DFT results

* manganese(II) selenate (MnSeO4) in No. 63, -2.25% biaxial strain in the (001) plane: PBEsol max. atomic spin moment m_s 4.433 μ_B, strain-induced change in total energy 5.660 meV per atom, mean in-plane stress σ_∥ (positive = tensile) -2.861 GPa; vs lab value: unstrained MnSeO4 (α, NiSO4 type, Cmcm): ordered moment = 4.76 μB (for Mn, 5 K, neutron diffraction)
* TaCo4Al5 in No. 123, +0.5% biaxial strain in the (001) plane: AM05 DOS within ~0.2 eV of E_F 0.512 states/eV per atom
* Al2In4SbPAs4 in No. 8: r2SCAN+rVV10 E_f -0.39 eV atom⁻¹
* Pt3PdNi4 in P4mm: PBEsol E_f -0.05 eV atom⁻¹
* Pb2CdSnTe4 in No. 160, -1% uniaxial strain along [0001]: PBEsol (remark: doubtful: the gap is so narrow that the bands may be crossed or inverted) calculated bandgap 0.14 eV
* ScTiTaO6 in No. 163: SevenNet-0 (machine-learned potential) elastic tensor component C44 75.79 GPa, isotropic Poisson ratio (VRH) 0.301, longitudinal sound velocity v_l (polycrystalline) 6.673 km s⁻¹, polycrystalline transverse sound velocity 3.558 km s⁻¹, elastic Debye temperature θ_D 522.0 K
* SrAlGeH in P3m1: SevenNet-0 (machine-learned potential) (remark: without LO-TO splitting) ω_max(Γ) 1001 cm⁻¹; vs lab value: highest zone-centre phonon = 1220 cm⁻¹ (powder, FT-IR absorption in a KBr pellet)
* In4Ga3AlAs8 in P-4m2, -1.5% uniaxial strain along [110]: r²SCAN strain-induced change in total energy 1.185 meV per atom, uniaxial normal stress (compression negative) -0.948 GPa
* Cu2ZnGa2S5 in No. 8, on the lattice of Cu2ZnIn2S5: PBEsol mean nearest-neighbor separation 2.336 Å, average distance from the Ga site to its 4 nearest neighbors 2.371 Å
* Ca2Cu3Ga in No. 166: r²SCAN DOS within ~0.2 eV of E_F 0.512 states/eV per atom, shear modulus (VRH average) 31.35 GPa, Young's modulus (Voigt–Reuss–Hill average) 81.73 GPa, elastic tensor component C11 120.8 GPa, elastic tensor component C12 46.97 GPa, elastic tensor component C13 43.49 GPa
* Sb2AlP2As in I4/mmm: optB88-vdW (remark: doubtful) DOS within ~0.2 eV of E_F 0.192 states/eV per atom
* SrPtGe3 in No. 107, -4.5% biaxial strain in the (001) plane: rev-vdW-DF2 DOS within ~0.2 eV of E_F 0.275 states/eV per atom, strain-induced change in total energy 30.56 meV per atom, mean in-plane stress σ_∥ (positive = tensile) -5.407 GPa
* BeZn3TeS3 in No. 44, Cm order with 42% unlike pairs: rSCAN E_f -0.85 eV atom⁻¹
* Hf4ScGaN2 in No. 187, +1% uniaxial strain along [1-100]: PBEsol DOS within ~0.2 eV of E_F 0.559 states/eV per atom, strain-induced change in total energy 1.132 meV per atom, uniaxial normal stress (compression negative) 2.361 GPa
* CaAgAuSiTe3Se in No. 1: HSE06 volumetric mass density 5.638 g/cm³, mean nearest-neighbor separation 2.522 Å, lattice constant a 6.607 Å, unit cell dimension b 6.949 Å, c-axis lattice parameter 7.059 Å, d_avg (Ca site to first-shell neighbours) 2.877 Å
* SrNi3O4 in No. 123: MS1 magnetic moment 0.29 μB per atom
* Hf2VS2Se4 in Cm, -1% biaxial strain in the (001) plane: PBEsol+DMFT calculated bandgap 0.00 eV
* Mn4Co3Pt in P4/mmm: LDA E_f 0.10 eV atom⁻¹
* FeB-type manganese monoboride in No. 62, +1.5% biaxial strain in the (010) plane: PBEsol DOS within ~0.2 eV of E_F 0.588 states/eV per atom, spin polarization near E_F 35.87 %, max. atomic spin moment m_s 1.853 μ_B, strain-induced change in total energy 5.079 meV per atom, mean in-plane stress σ_∥ (positive = tensile) 7.463 GPa
* La3Rh2CdGa2 in No. 38: BEEF-vdW atomic volume 24.8 Å3/atom
* Ag7Al in No. 139: PET-OMAD-S (machine-learned potential) shear modulus (VRH average) 38.41 GPa, Young's modulus (Voigt–Reuss–Hill average) 103.4 GPa, elastic tensor component C11 146.6 GPa, elastic tensor component C12 95.49 GPa, elastic tensor component C13 95.24 GPa, elastic tensor component C33 146.0 GPa
* Au2Pb5 in No. 166, at 1.5 GPa: HSE06 atomic volume 28.4 Å3/atom
* SrTlO6Br in P312: optB88-vdW (remark: without LO-TO splitting) ω_max(Γ) 565 cm⁻¹
* dilithium cyanamide (Li2CN2) in No. 139, +1% biaxial strain in the (001) plane, other dimensions held: r²SCAN direction-averaged hole mass m_h (harmonic mean) 1.167 m_0, strain-induced change in total energy 0.628 meV per atom, mean in-plane stress σ_∥ (positive = tensile) 0.980 GPa
* Ba2InO4 in No. 139: SevenNet-l3i5 (machine-learned potential) atomic volume 17.9 Å3/atom
* Cr4AlGa in No. 129: r2SCAN+rVV10 (remark: doubtful: the cells may be in different spin or electronic states, so their differences needn't come from the stated change) DOS within ~0.4 eV of E_F 0.714 states/eV per atom
* Bi3NbO7 in C2221, +2.4% biaxial strain in the (010) plane: evGW0@r2SCAN calculated bandgap 2.96 eV
* SrSi4O9 in No. 188, on the lattice of BaSi4O9: r²SCAN elastic tensor component C33 303.8 GPa, elastic tensor component C44 63.98 GPa, isotropic Poisson ratio (VRH) 0.258, longitudinal sound velocity v_l (polycrystalline) 8.306 km s⁻¹, polycrystalline transverse sound velocity 4.744 km s⁻¹, elastic Debye temperature θ_D 679.8 K
* H2CdF4 in C2/m: optB88-vdW direction-averaged hole mass m_h (harmonic mean) 2.554 m_0
* IrSn in No. 166: WC calculated bandgap 0.00 eV
* Pd2Cu7Sn3 in No. 44: MACE-MPA-0 (machine-learned potential) atomic volume 14.8 Å3/atom
* BaCdAsF in No. 129, +1.5% uniaxial strain along [001]: PBEsol lattice constant a 4.369 Å, c-axis lattice parameter 9.594 Å, volumetric mass density 6.231 g/cm³, mean nearest-neighbor separation 2.708 Å, shortest bond length from Ba to its first coordination sphere 2.646 Å, longest center-to-vertex distance in the Ba coordination polyhedron 2.646 Å; vs lab value: unstrained BaCdAsF (P4/nmm): a = 4.401 Å (powder)